How well do first-principles methods describe Na3NbO4 (C2/m)?

### Density
| source | value | notes |
|---|---|---|
| experiment | 3.84 g/cm³ | form A, monoclinic, X-ray density, Z = 8, X-ray powder diffraction |
| DFT-HSE06 | 3.84 g/cm³ | calculated |
| r2SCAN+rVV10 | 3.93 g/cm³ | calculated |
| DFT-r2SCAN | 3.87 g/cm³ | calculated |

### Volume
| source | value | notes |
|---|---|---|
| experiment | 12.25 Å³/atom | 300 K, diffraction |
| experiment | 12.16 Å³/atom | 20 K, diffraction |
| r2SCAN+rVV10 | 11.93 Å³/atom | calculated |
| DFT-HSE06 | 12.21 Å³/atom | calculated |
| DFT-r2SCAN | 12.1 Å³/atom | calculated |